rhombohedral MoV$_{2}$S$_{6}$ in R$\bar{3}$, +0.8% [11$\bar{2}$0] uniaxial strain
functional: r2SCAN+rVV10
DOS within ~0.2 eV of E$_{F}$: 0.583 states/eV per atom
strain-induced change in total energy: 0.618 meV/atom
stress along the uniaxial loading direction (positive for tension): 1.300 GPa

orthorhombic MgZnGeO$_{4}$ in Imma
functional: HSE06
theoretical min. direct gap: 4.207 eV

trigonal MgCdSSe in P3m1, (0001) in-plane biaxial strain of -1%
functional: PET-OMAD-S (machine-learned potential)
directionally averaged lattice thermal conductivity κ$_{L}$ at room temperature: 7.410 W/mK
lattice contribution to the thermal conductivity normal to the c axis at room temperature: 7.964 W/mK
c-axis lattice thermal conductivity at room temperature: 6.300 W/mK
direction-averaged lattice contribution to the thermal conductivity at room temperature with every element isotopically pure: 7.618 W/mK

orthorhombic SBr in Aea2, under 4 GPa
functional: r2SCAN+D3(BJ)
mean atomic volume: 24 Å^3/atom
experiment: SBr (Aea2) at ambient pressure: volume 30.02 Å³/atom (diffraction)

orthorhombic In$_{3}$P$_{2}$As in C222
functional: GGA-PBEsol
remark: without LO-TO splitting
highest optical phonon frequency at Γ: 320 1/cm

In2Al3PAs4 in I-4m2
functional: LDA
theoretical min. direct gap: 0.966 eV

orthorhombic V$_{5}$Pd in Cmmm, under 3 GPa
functional: HSE06
mean atomic volume: 13 Å^3/atom

tetragonal SnGeSeTe in P4mm
functional: LDA
theoretical energy gap: 0.0 eV

Ba2IrCu in R3m, +0.75% biaxial strain in the (0001) plane
functional: GGA-PBEsol
min. optical phonon freq. at Γ (imag. as negative): 58.02 1/cm

trigonal La$_{3}$Te$_{2}$S in P$\bar{3}$m1, under 2 GPa
functional: r²SCAN
unit-cell edge length a: 4.359 Å
unit-cell parameter c: 11.03 Å
ρ$_{calc}$: 6.439 g/cm3
⟨d$_{NN}$⟩: 3.072 Å
shortest Te–neighbor distance in the first coordination shell: 3.199 Å
longest center-to-vertex distance in the Te coordination polyhedron: 3.223 Å

trigonal CsHgInCl$_{6}$ in P312
functional: MS-B86bl
remark: doubtful
hole effective mass (harmonic mean over directions): 5.694 m_0

HfPt3S3Se5 in Pm
functional: HSE06+D3(BJ)
formation energy: -0.7 eV per atom

tetragonal AgGaO$_{2}$ in I$\bar{4}$2d
functional: HSE06
theoretical min. direct gap: 1.752 eV
experiment: AgGaO2 (β, cristobalite structure, Pna21): band gap 2.18 eV

tetragonal AgNiSn in P4$_{2}$/mmc
functional: HSE06
DOS within ~0.2 eV of E$_{F}$: 0.295 states/eV per atom

rhombohedral Cd$_{6}$ZnS$_{7}$ in R3m
functional: LDA
mean atomic volume: 24 Å^3/atom

rhombohedral AuAgCl$_{6}$ in R$\bar{3}$
functional: BEEF-vdW
min. optical phonon freq. at Γ (imag. as negative): 63.96 1/cm

tetragonal ordered Ga$_{0.8}$Al$_{0.2}$N in I$\bar{4}$m2
functional: GGA-PBEsol
min. optical phonon freq. at Γ (imag. as negative): 128.2 1/cm
directionally averaged lattice thermal conductivity κ$_{L}$ at room temperature: 108.6 W/mK
lattice contribution to the thermal conductivity normal to the c axis at room temperature: 125.5 W/mK
direction-averaged lattice contribution to the thermal conductivity at room temperature with every element isotopically pure: 121.7 W/mK

half-Heusler TiPtGe, (110) in-plane biaxial strain of -3%
functional: PBEsol+DMFT
max. long-lived d moment (PM state): 0.043 μB
maximum instantaneous local moment of a d shell: 1.574 μB

tetragonal BaNaN in I4mm
functional: OFR2
formation energy: 0.2 eV per atom

trigonal Cd$_{6}$Te$_{5}$Se in P31m
functional: MS2
remark: doubtful: it includes the strain energy of another functional's geometry
formation energy: -0.4 eV per atom

Zr3NiN in Cmcm
functional: GGA-PBEsol
DOS within ~0.2 eV of E$_{F}$: 0.519 states/eV per atom

monoclinic ordered Ba$_{2}$Se$_{0.5}$S$_{2.5}$ in Cm
functional: GGA-PBEsol
mean atomic volume: 29 Å^3/atom

orthorhombic PtAg in Pmmn
functional: mBEEF
formation energy: 0.0 eV per atom

tetragonal Ag$_{2}$CuRu in I$\bar{4}$m2
functional: HSE12s
theoretical energy gap: 0.0 eV

Mn3AgAs in P-4m2
functional: GGA-PBEsol
formation energy: 0.6 eV per atom

monoclinic ordered GeS$_{1.75}$Te$_{0.25}$ in Pm
functional: r²SCAN
DOS within ~0.4 eV of E$_{F}$: 0.154 states/eV per atom

sinoite (Si$_{2}$N$_{2}$O)
functional: HSE06+BSE
n at 589 nm including e–h interaction: 1.921
experiment: refractive index 1.74 (sinoite, at 589 nm, least principal value)

orthorhombic TaNb$_{2}$Ag$_{6}$In$_{3}$ in Cmmm
functional: r²SCAN
remark: without LO-TO splitting
highest optical phonon frequency at Γ: 186 1/cm

InGe in Fd-3m
functional: TPSS
DOS within ~0.2 eV of E$_{F}$: 0.520 states/eV per atom

orthorhombic CoAsS in Pmn2$_{1}$, +3.6% shear deformation between [010] and [001]
functional: PBEsol+DMFT
max. long-lived d moment (PM state): 0.039 μB
maximum instantaneous local moment of a d shell: 1.323 μB

hexagonal Hf$_{6}$NiGe$_{2}$ in P$\bar{6}$2m, -0.5% [0001] uniaxial strain
functional: PET-OMAD-S (machine-learned potential)
min. optical phonon freq. at Γ (imag. as negative): 92.53 1/cm

orthorhombic ordered Sc$_{0.25}$Al$_{0.75}$N in Amm2, (010) in-plane biaxial strain of +1%
functional: GGA-PBEsol
mean atomic volume: 12 Å^3/atom